Computed values

crystal & symmetry & system & experimental value & method & remark & result \\
\hline
rutile CrO2 & P42/mnm & - & volume = 9.50 Å³/atom (diffraction) & PBEsol & not the ground state & volume 9 Å³/atom \\
Mg₄Hg₃S₆Se & R3m, rhombohedral & - & - & vdW-DF3-opt1 & - & computed smallest direct gap 0.489 eV \\
AgSmSe2 & R-3m & - & - & r2SCAN+SOC & - & largest spin moment on one atom 5.116 μB \\
Zr₂C & P3̄m1, trigonal & - & - & PBEsol & - & density of states within about 0.2 eV of the Fermi level 0.692 states/eV per atom; mean Fermi velocity 2.879 10⁵ m/s \\
GeTiO₃ & P4mm, tetragonal & at 12 GPa & - & AM05 & - & hole mass (harmonic mean over directions) 0.520 m_e \\
La3Rh4Si4 & Immm & - & - & PET-OMAD-S (machine-learned potential) & - & formation energy -1.0 eV/atom \\
CuTeAsSe & R3m, rhombohedral & - & - & r²SCAN & - & formation energy 0.0 eV/atom \\
SrPtPb & P2₁3, cubic & - & - & vdW-DF-cx & - & density of states within about 0.4 eV of the Fermi level 0.498 states/eV per atom \\
BaRuF₆ & R3̄m, rhombohedral & - & - & SevenNet-0 (machine-learned potential) & - & lowest optical phonon at the zone centre (negative if imaginary) -54.52 cm⁻¹ \\
C₅FeO₅ & C2/c, monoclinic & at 2 GPa & - & SOGGA & doubtful & hole mass (harmonic mean over directions) 5.181 m_e \\
TaBAsO & P4/nmm, tetragonal & at the lattice parameters of VBAsO & - & r²SCAN & - & computed band gap 0.0 eV \\
Mg₂PN₃ & Cmc2₁, orthorhombic & -2.4% (100) biaxial strain & unstrained Mg2PN3 (Cmc21): band gap = 5.0 eV (powder, diffuse reflectance) & DD-r2SCANH & - & computed band gap 6.4 eV \\